Computed values

According to PBE, orthorhombic MgZn2O3 [Cmc21] (-0.8% axial strain in the [010] direction) has a unit cell dimension a of 3.308 Å, a b of 16.90 Å, a cell parameter along the c axis of 5.276 Å, a calculated density of 4.572 g/cc, an avg. NN distance rNN of 1.992 Å and a shortest Mg–X distance (X in the first shell) of 1.985 Å.
At the PBEsol level, monoclinic Y3Ir2Ga2Sb2 [C2/m] shows a unit cell dimension a of 10.58 Å, a b of 4.482 Å, a cell parameter along the c axis of 8.909 Å, a calculated density of 9.361 g/cc, an avg. NN distance rNN of 2.676 Å and a β (conventional cell) of 119.7 °.
At the r2SCAN level, V2AlC MAX phase [P63/mmc] shows a unit cell dimension a of 2.887 Å, a cell parameter along the c axis of 13.12 Å, a calculated density of 4.940 g/cc and an avg. NN distance rNN of 2.189 Å. Experiment gives V2AlC (P63/mmc) a = 2.91, c = 13.14 Å (powder, XRD) and a density of 4.81 g/cm³ (polycrystal).
According to PBE, tetragonal SnP has a unit cell dimension a of 3.868 Å, a cell parameter along the c axis of 6.077 Å, a calculated density of 5.468 g/cc, an avg. NN distance rNN of 2.637 Å, a shortest P–X distance (X in the first shell) of 2.637 Å and a d_max from P to its first coordination shell of 2.764 Å. In the lab, it shows a = 3.831, c = 5.963 Å (GeP type, tetragonal, high-pressure phase quenched to ambient, powder X-ray diffraction) and a density of 5.68 g/cm³ (GeP type, tetragonal, high-pressure phase quenched to ambient, powder X-ray diffraction).